With SCAN+rVV10, we obtain for the point defect Vac$_\text{Mo}^{0}$ in ZrMo$_2$N$_3$ (P6$_3$/mcm, #193) (simulation box of 36 atoms) an electronic DOS in a window of about ±0.4 eV centered on the Fermi energy of 0.377 states/eV per atom.

With SevenNet-0 (machine-learned potential), we obtain for CrPt$_2$Ni (P4/mmm, #123) a formation energy from the elements of -0.22 eV atom⁻¹.

With HSE06, we obtain for a neutral Ni vacancy in Ni3Sb (Pm-3n) (32-atom cell) (remark: doubtful: the average over energy may be far from the value at the Fermi level itself, and can even change the other way) an electronic DOS in a window of about ±0.4 eV centered on the Fermi energy of 0.570 states/eV per atom.

With PBEsol, we obtain for Pb4SSe2Te (#123) a theoretical band gap of 0.00 eV.

Calculations on the (0001) surface of Pt2AuTe3 (P-3m1) (15.3 Å film) with HSE06 yield an E$_{vac}$ − E$_F$ of 5.01 eV.

With optPBE-vdW, we obtain for HfZr$_3$NbN$_5$ (110) (I4mm, #107) (4.5 Å thick) (remark: doubtful: it includes the strain energy of another functional's geometry) a surface energy σ of 1.55 J/m².

Calculations on the (100) surface of Hf8Si (I4/mmm) (18.6 Å film) with PBEsol yield a theoretical band gap of 0.00 eV.

Calculations on the point defect Y$_\text{La}$ in La$_2$Zn$_4$GaAl$_3$ (C222, #21) (sublattice concentration 1/6) with PET-MAD-S 1.6 (machine-learned potential) yield a substitutional energy of 0.28 eV.

Calculations on B substituting for Cu in SrCu2O2 (I41/amd) (1 in 12) with MACE-MPA-0 (machine-learned potential) yield a substitutional energy of -0.54 eV.

With vdW-DF-cx, we obtain for a 2D sheet of Mo$_2$Se$_3$Te (C2/m, #12) (thickness 1 layer) a theoretical minimum vertical band gap of 1.434 eV. When Mo2Se3Te (alloy, P63/mmc) is measured, the optical gap is 1.42 eV (1 layer, photoluminescence peak).

With BLYP, we obtain for the point defect Ta$_\text{Nb}^{0}$ in TiTa$_2$NbC$_3$ (R3m, #160) (28-atom cell, chemical potentials of the pure elements) (remark: doubtful: it includes the strain energy of another functional's geometry) an E$_{form}$ of -0.04 eV.

With LDA, we obtain for the point defect Vac$_\text{Pu}^{0}$ (15-fold site) in PuB$_2$C (R-3m, #166) (simulation box of 24 atoms) an electronic DOS in a window of about ±0.4 eV centered on the Fermi energy of 1.212 states/eV per atom, an electron spin polarization in an energy window around E$_F$ of 76.69 %, a total spin magnetic moment of the cell of 21.55 μB and a maximum local spin moment of 4.036 μB.

Calculations on the point defect Si$_\text{W}$ in tetragonal WO$_3$ (P4/nmm, #129) (sublattice concentration 1/8) with sX-LDA yield a theoretical energy gap between occupied and unoccupied states of 1.065 eV, a total spin magnetic moment of the cell of 2 μB and a maximum local spin moment of 1.483 μB.

With HSE06, we obtain for Co$_2$AlSi (P4/mmm, #123) a theoretical band gap of 0.00 eV.

With r2SCAN+SOC, we obtain for the point defect Vac$_\text{Al}^{0}$ in La$_5$GaAl$_2$ (I4/mcm, #140) (simulation box of 32 atoms) an electronic DOS in a window of about ±0.4 eV centered on the Fermi energy of 1.024 states/eV per atom.

Calculations on MgScInS$_4$ (Imma, #74) with TASK yield a theoretical max. energy gap near E$_F$ of 1.679 eV and a theoretical energy gap between occupied and unoccupied states of 1.679 eV.